r2SCAN+rVV10 run on AgScS2 [C2221, no. 20] finished: formation energy per atom = -1.44 eV per atom
r2SCAN+rVV10 run on KZnSb [P63/mmc, no. 194] finished: formation energy per atom = -0.50 eV per atom
r2SCAN run on RbWSbO6 [Ima2, no. 46] finished: formation energy per atom = -2.08 eV per atom
r2SCAN+rVV10 run on KBa4Nb3S12 [P-1] finished: formation energy per atom = -1.72 eV per atom
PBEsol run on BaZnSb2 [P21/m] finished: formation energy per atom = -0.63 eV per atom
r2SCAN run on TaIr2B2 [Cc, no. 9] finished: formation energy per atom = -0.54 eV per atom
r2SCAN run on La2MgSnO6 [R-3] finished: formation energy per atom = -3.06 eV per atom
r2SCAN+rVV10 run on sodium iodide [P63/mmc, no. 194] finished: formation energy per atom = -1.47 eV per atom; vs experimental value: NaI (Fm-3m): formation enthalpy -288 kJ/mol (298 K)
r2SCAN+rVV10 run on Pb4HgTe5 [P3m1] finished: formation energy per atom = -0.40 eV per atom
r2SCAN+rVV10 run on TaO2(ClO2) [C2/m, no. 12] finished: formation energy per atom = -1.65 eV per atom
r2SCAN run on Al3BS6 [C2, no. 5] finished: formation energy per atom = -0.97 eV per atom
PBEsol run on Ba(SCN)2 [Pnnm] finished: formation energy per atom = -0.43 eV per atom
PBEsol run on Y3Al [Pm-3m, no. 221] finished: formation energy per atom = -0.21 eV per atom
r2SCAN run on sodium yttrium oxide [R-3m, no. 166] finished: formation energy per atom = -3.04 eV per atom
rev-vdW-DF2 run on tin monosulfide [Ama2, no. 40] finished: formation energy per atom = -0.53 eV per atom; vs experimental value: SnS (Pnma): formation enthalpy -100 kJ/mol (298 K)
r2SCAN+rVV10 run on vanadium pentoxide [Cmcm, no. 63] finished: formation energy per atom = -2.36 eV per atom; vs experimental value: V2O5 (Pmmn): formation enthalpy -1551 kJ/mol, or -2.296 eV/atom (powder, 298 K, standard enthalpy quoted from the CRC Handbook)